| compound | space group | experiment | functional | volume [Å³/atom] |
|---|---|---|---|---|
| trigonal lead dibromide | P3m1 | PbBr2 (Pnma): volume 30.32 Å³/atom (diffraction) | r²SCAN+rVV10 | 35.1 |